Simulation summary

* CaF2-type cobalt disilicide: PBE mean atomic volume 12.8 A^3/atom [experiment: volume 12.87 Å³/atom (diffraction)]
* monoclinic HfZr2N3 (Cm), under uniaxial strain of -1.2% in the [001] direction: PET-OMAD-S (machine-learned potential) mean atomic volume 11.5 A^3/atom
* trigonal copper indium diselenide (CuInSe2) (P3m1): PET-MAD-S 1.6 (machine-learned potential) mean atomic volume 24.5 A^3/atom [experiment: CuInSe2 (I-42d): volume 24.26 Å³/atom (diffraction)]
* orthorhombic Ga2AlPAs2 (Imm2), (001) in-plane biaxial strain of +0.5%: RPBE mean atomic volume 23.6 A^3/atom
* hexagonal KMg7 (P-6m2): r²SCAN mean atomic volume 26.3 A^3/atom
* orthorhombic Ca3Mn2Ga2 (Pbcm): PBE mean atomic volume 23.8 A^3/atom
* NbP (I41md): revPBE mean atomic volume 16.2 A^3/atom
* orthorhombic silver sulfide (Ag2S) (Cmcm): PBEsol mean atomic volume 19.3 A^3/atom [experiment: Ag2S (P21/c): volume 18.95 Å³/atom (diffraction)]
* monoclinic ordered Ge0.375Si0.625 (Cm), (100) in-plane biaxial strain of -1.5%: Tersoff (force field) mean atomic volume 21.7 A^3/atom
* RhPt2 (P-3m1), +1.5% biaxial strain in the (0001) plane: CHGNet 0.3.0 (machine-learned potential) mean atomic volume 15.4 A^3/atom
* α-tin (Fd-3m), under uniaxial strain of +0.8% in the [001] direction: GFN1-xTB (tight binding) mean atomic volume 34.5 A^3/atom [experiment: unstrained Sn (Fd-3m): volume 34.19 Å³/atom (diffraction)]
* orthorhombic TiW (Cmmm), (001) in-plane biaxial strain of -2%: EAM (force field) mean atomic volume 16.3 A^3/atom